DFT results

PBEsol gives 2H delafossite copper gallium oxide a cell volume per atom of 10.9 Å^3/atom. Experimentally, CuGaO2 (R-3m) has a volume of 11.32 Å³/atom (diffraction).
LDA predicts that vanadium aluminum carbide MAX phase (pressure: 9 GPa) has a cell volume per atom of 11.0 Å^3/atom.